## intermetallic MnCoZn4 in P4/mmm, [100] axis strained uniaxially by -1%
DFT-r2SCAN results
remark: doubtful
volume per atom: 13.4 Å³/atom

## rubidium gold sulfide (RbAuS) in Cmcm
DFT-PBEsol results
volume per atom: 29.4 Å³/atom
experimental value: volume = 29.63 Å³/atom (diffraction)

## magnesium orthotitanate (Mg2TiO4) in P-3m1
DFT-r2SCAN results
volume per atom: 11.3 Å³/atom

## Cr2HfSiC4 in P3m1
vdW-DF3-opt1 results
volume per atom: 11.5 Å³/atom

## NiPt in R-3m
CHGNet 0.3.0 (machine-learned potential) results
volume per atom: 13.5 Å³/atom

## intermetallic Ta2IrCo3 in R-3m
DFT-r2SCAN results
remark: doubtful: the cells may be in different spin or electronic states, so their differences needn't come from the stated change
volume per atom: 13.7 Å³/atom

## double perovskite NbScBa2O6 in Fm-3m
DFT-PBEsol results
volume per atom: 13.7 Å³/atom

## intermetallic V2FeNi9 in Immm
DFT-PBEsol results
volume per atom: 10.7 Å³/atom

## CdGeAsSb in Cc
DFT-PBEsol results
volume per atom: 27.8 Å³/atom

## intermetallic Nb3Au in Pm-3n
r2SCAN+SOC results
volume per atom: 17.7 Å³/atom
experimental value: volume = 17.56 Å³/atom (diffraction)

## Rb4Se3S in P3m1
MS2 results
volume per atom: 37.8 Å³/atom

## nickel platinum boride (NiPt2B3) in C2/m
DFT-PBEsol results
volume per atom: 10.5 Å³/atom